K5AsS4Br2 in Amm2; r2SCAN+rVV10; volume 32.1 Å³ per atom
Ga2Mg2Te2S3 in P-3m1; r2SCAN+rVV10; volume 23.9 Å³ per atom
Mn4Tm3CaSi4 in P4mm; r2SCAN; volume 18.9 Å³ per atom
GaBa4I3 in P2/c; r2SCAN+rVV10; volume 43.6 Å³ per atom
Sc4LaTe6 in Cmcm; r2SCAN; volume 28.3 Å³ per atom
HfTe4 in P4/mcc; r2SCAN; volume 32.4 Å³ per atom
Hf2Sc2N3 in C2/m; r2SCAN; volume 13.2 Å³ per atom
Hf2Fe7 in C2/m; r2SCAN+rVV10; volume 13.5 Å³ per atom
TlPt2S3 in P-3m1; HSE06; volume 22.9 Å³ per atom
GeV3O9 in I4cm; r2SCAN+U; volume 15.1 Å³ per atom
rutile ferrous fluoride in P42/mnm; r2SCAN; volume 12.0 Å³ per atom [experiment: volume 12.17 Å³/atom (diffraction)]
ZrRb2Te3 in P21/c; r2SCAN+rVV10; volume 38.0 Å³ per atom
V2SiC in P63/mmc; r2SCAN; volume 11.2 Å³ per atom
SnIn2ZnSb4 in I-42m; r2SCAN; volume 33.4 Å³ per atom
Ir3MoHf4 in Im-3m; r2SCAN; volume 17.4 Å³ per atom
Sc5P2S4 in C2/m; r2SCAN; volume 19.7 Å³ per atom
InMg2CuS4 in Pmn21; HSE06; volume 22.2 Å³ per atom
Ti4Sr3RaO12 in I4mm; r2SCANh; volume 12.3 Å³ per atom
NiCoU in Imma; r2SCAN; volume 14.1 Å³ per atom
half-Heusler HfNiSn in F-43m; r2SCAN; volume 18.7 Å³ per atom [experiment: volume 18.76 Å³/atom (diffraction)]
In4GeSb2Te in I-42m; r2SCAN+rVV10; volume 33.5 Å³ per atom
SnLaO in P4/nmm; r2SCAN; volume 23.4 Å³ per atom
Sn3Zr5N in P63/mcm; r2SCAN; volume 19.9 Å³ per atom
ZnPo in F-43m; HSEsol; volume 30.9 Å³ per atom [experiment: volume 31.39 Å³/atom (diffraction)]
V16Bi3O32 in P1; r2SCAN+U; volume 11.4 Å³ per atom
FeAgCl5 in C2/c; r2SCAN+rVV10; volume 26.1 Å³ per atom
Sn2InTe3 in P-3m1; PBEsol; volume 30.4 Å³ per atom
Sr2Ga7Ge in P-4m2; r2SCAN; volume 21.3 Å³ per atom
CsCl-type yttrium monosulfide; r2SCAN; volume 19.9 Å³ per atom [experiment: YS (Fm-3m): volume 20.65 Å³/atom (diffraction)]
Pr4N3 in R-3m; r2SCAN; volume 21.0 Å³ per atom
L10 AuCu in P4/mmm; r2SCAN; volume 14.5 Å³ per atom [experiment: volume 14.39 Å³/atom (diffraction)]
FeSc2Si2 in C2/m; r2SCAN; volume 16.4 Å³ per atom